TcFe4Al in P-1 by r2SCAN → magnetic moment per atom 1.65 μB per atom
ScLaTeO₆ in P-31c by r2SCAN → magnetic moment per atom 0.00 μB per atom
Ca₃Bi₂O₇ (calcium bismuth oxide) in Cmc2₁ by r2SCAN → magnetic moment per atom 0.00 μB per atom
pyrochlore Mn₂Y₂O₇ by r²SCAN+U+rVV10 → magnetic moment per atom 0.55 μB per atom; vs experimental value: saturation moment per atom = 0.4818 μB (powder, 5 K, magnetization versus field)